Calculated properties

At the r2SCAN+D3(BJ) level, titanium zirconium platinum sulfide (TiZrPtS6) (P3m1, no. 156) shows a calculated Eg^dir of 0.515 eV.

At the RS-DDH level, MgGeN2 (I-42d) shows a calculated Eg^dir of 4.251 eV. When MgGeN2 (Pna21) is measured, the band gap is 4.28 eV (film, optical transmittance).

According to hybrid DFT (HSE06), tin silicide (SnSi5) (P3m1, no. 156) has a calculated Eg^dir of 1.044 eV.

At the hybrid DFT (HSE06) level, Au2ZnSiO4 (I-4, no. 82) (in the unit cell of Ag2ZnSiO4) (remark: doubtful) shows a calculated Eg^dir of 0.841 eV.

According to HSE12s, scandium indium aluminum nitride (ScIn2AlN4) (Cmmm, no. 65) has a calculated Eg^dir of 2.369 eV.

At the evGW0@r2SCAN level, Na2SrSbF (P4/mmm, no. 123) (in the unit cell of Na2SrBiF) shows a calculated Eg^dir of 2.274 eV.

According to HISS, Cu2ZnGeTe4 (I-42m) (-0.75% uniaxial strain along [100]) has a calculated Eg^dir of 0.925 eV, a ΔE vs. the undeformed cell of 0.230 meV/atom and a tension-positive uniaxial stress of -0.359 GPa.

At the HSE12s level, Zn2Cd2SSe2Te (Amm2, no. 38) shows a calculated Eg^dir of 1.494 eV.